DFT-r2SCAN gives Au3Pd4 (Immm) a mean atomic volume of 16.0 Å³ per atom. PET-OMAD-S+D3(BJ) (machine-learned potential) gives AgIn5Se8 (P-42m) a mean atomic volume of 26.3 Å³ per atom. Measurements on AgIn5Se8 (P-42m) find a volume of 27.86 Å³/atom (diffraction).